PET-OMat-S (machine-learned potential) predicts that tetragonal RhAg₄ (I4/m, No. 87) (uniaxial strain ∥ [001]: +1.2%) has a volume of 17.0 Å³/atom. MACE-MPA-0 (machine-learned potential) predicts that rhombohedral SrInGaSnO₆ (R3, No. 146) has a shear modulus (Hill average) of 48.39 GPa, a Young's modulus (Hill average) of 128.6 GPa, an elastic constant C11 of 228.8 GPa, an elastic constant C12 of 116.7 GPa, an elastic constant C13 of 67.05 GPa and an elastic constant C33 of 186.3 GPa. r2SCAN meta-GGA gives ZnSiAs2 (R3m) (remark: without LO-TO splitting) a top optical phonon of 441 cm-1. GGA-PBEsol gives trigonal ordered Sn₀.₅Ge₀.₅ (P3m1, No. 156) (biaxially strained by +0.75% in the (112̄0) plane) a volume of 28.9 Å³/atom. HSEsol predicts that rhombohedral ZnIn₂O₄ (R3m, No. 160) has a theoretical band gap of 2.10 eV. HSE03+SOC gives K5AuO2Te (P4/mmm) (remark: without LO-TO splitting) a top optical phonon of 601 cm-1. r2SCAN meta-GGA predicts that trigonal HgZn₃Se₂Te₂ (P3m1, No. 156) has a lattice constant a of 4.231 Å, a lattice constant c of 14.05 Å, a density of 6.175 g/cm³, a mean distance to the nearest neighbour of 2.564 Å, a shortest distance from Te to its first shell of neighbours of 2.616 Å and a longest distance from Te to its first shell of neighbours of 2.769 Å. GGA-PBEsol predicts that Ga4PSb3 (Cm) (-1.6% biaxial strain in the (001) plane) (remark: without LO-TO splitting) has a top optical phonon of 326 cm-1. r2SCAN+D3(BJ) gives monoclinic VF₂Cl₂ (P2/c, No. 13) (at 3 GPa) a lowest optical phonon at the zone centre (negative if imaginary) of 75.81 cm⁻¹. SevenNet-0 (machine-learned potential) gives BaPd2Pt2Ag (Imm2) a lowest optical phonon at the zone centre (negative if imaginary) of 54.90 cm⁻¹. GGA-PBEsol predicts that orthorhombic SrZn₂O₃ (Immm, No. 71) (-4.5% (001) biaxial strain, out-of-plane dimension fixed) has an energy relative to the unstrained cell of 51.07 meV/atom and a mean in-plane stress, positive in tension of -15.62 GPa. GGA-PBEsol gives gamma′-Pt₃Al (biaxially strained by -3.6% in the (001) plane) (remark: without LO-TO splitting) a top optical phonon of 256 cm-1. r2SCAN meta-GGA gives cubic Ca₆ZrSe₈ (Fm3̄m, No. 225) (remark: without LO-TO splitting) a top optical phonon of 263 cm-1. PET-OMat-S (machine-learned potential) gives orthorhombic Sn₂P₂TeSe (Imm2, No. 44) (remark: without LO-TO splitting) a top optical phonon of 482 cm-1. optB88-vdW+U predicts that rhombohedral Cd₃Zn₂Se₂Te₃ (R3m, No. 160) (remark: doubtful: the gap is so narrow that the bands may be crossed or inverted) has a theoretical smallest direct gap of 0.132 eV. rVV10 predicts that L12 TiPd₃ (Pm3̄m, No. 221) (biaxially strained by +2% in the (001) plane) has a volume of 15.7 Å³/atom. In the lab, unstrained TiPd3 (Pm-3m) shows a volume of 13.94 Å³/atom (diffraction). GGA-PBEsol gives LaPtGe2Si (I4mm) (on the lattice of LaNiGe2Si) a phonon-limited resistivity at 300 K of 18.8 μΩ cm. GGA-PBEsol gives Na5CuO2Te (P4/mmm) a bulk modulus of 34 GPa. DD-r2SCANH predicts that tetragonal Sr₂ScO₃H (I4mm, No. 107) (same cell size and shape as Sr₂AlO₃H) has a theoretical band gap of 6.29 eV. SG4 gives tetragonal MgAg₂SiTe₄ (I4̄2m, No. 121) a volume of 30.3 Å³/atom. HSE06 hybrid DFT predicts that tetragonal Sr₂CuAg (P4/mmm, No. 123) has a density of states within about 0.2 eV of the Fermi level of 0.765 states/eV per atom, a mean Fermi velocity of 5.288 10⁵ m/s, a shear modulus (Hill average) of 14.04 GPa, a Young's modulus (Hill average) of 35.50 GPa, an elastic constant C11 of 47.54 GPa and an elastic constant C12 of 13.04 GPa. HSE06 hybrid DFT gives tetragonal Zr₂PdAuCu₂In₂ (P4̄m2, No. 115) an energy of formation of -0.53 eV/atom. LC-ωPBE gives chalcopyrite ZnGeAs₂ (biaxially strained by +3.6% in the (110) plane) a volume of 22.6 Å³/atom. Measurements on unstrained ZnGeAs2 (I-42d) find a volume of 22.40 Å³/atom (diffraction). GGA-PBEsol gives triclinic InPS₃Se (P1, No. 1) (uniaxial strain ∥ [001]: -3%) an energy relative to the unstrained cell of 2.541 meV/atom and a uniaxial stress, positive in tension of -1.070 GPa.